Computed values

PbSi4CGe4 (space group No. 160), at 4 GPa; GFN1-xTB (tight binding); volume 20 Å³/atom
AlB3As4 (space group No. 44); PBE+D3(BJ); volume 19 Å³/atom
cubic TiSrO3 (space group No. 221), -1.6% uniaxial strain along [111]; PBE+U; volume 12 Å³/atom; vs measured: unstrained TiSrO3 (Pm-3m): volume = 11.91 Å³/atom (diffraction)
Nb5TaN6 (space group No. 25); PET-OMat-S (machine-learned potential); volume 11 Å³/atom
GeO2 (space group Pa-3); DFT (PBE); volume 9 Å³/atom; vs measured: GeO2 (P42/mnm): volume = 9.20 Å³/atom (diffraction)
SnGaN2 (space group No. 166), at 7.5 GPa; MACE-MPA-0 (machine-learned potential); volume 12 Å³/atom
MgPb3 (space group Pm-3m); optB88-vdW; volume 29 Å³/atom
Cs6OI4 (space group No. 167); DFT (PBE); volume 53 Å³/atom
ScGe2SbSe5 (space group P3m1); DFT (LDA); volume 23 Å³/atom
Nb2AgNaO6 (space group No. 146); DFT (r2SCAN); volume 12 Å³/atom
GeSi3O8 (space group P2/m); rigid-ion Morse (force field); volume 9 Å³/atom
InMn6Sb (space group No. 187), no spin; DFT (PBE); volume 13 Å³/atom
RuTiSr2O6 (space group No. 87), -3% biaxial strain in the (110) plane; DFT (PBE); volume 12 Å³/atom
Nb2O5 (space group No. 25), -0.8% biaxial strain in the (010) plane; PET-OMat-S (machine-learned potential); volume 13 Å³/atom; vs measured: unstrained Nb2O5 (C2/c): volume = 11.91 Å³/atom (diffraction)
GeScSbS4 (space group I-4m2); MACE-MPA-0 (machine-learned potential); volume 22 Å³/atom
GeSe2 (space group No. 194); rev-vdW-DF2; volume 22 Å³/atom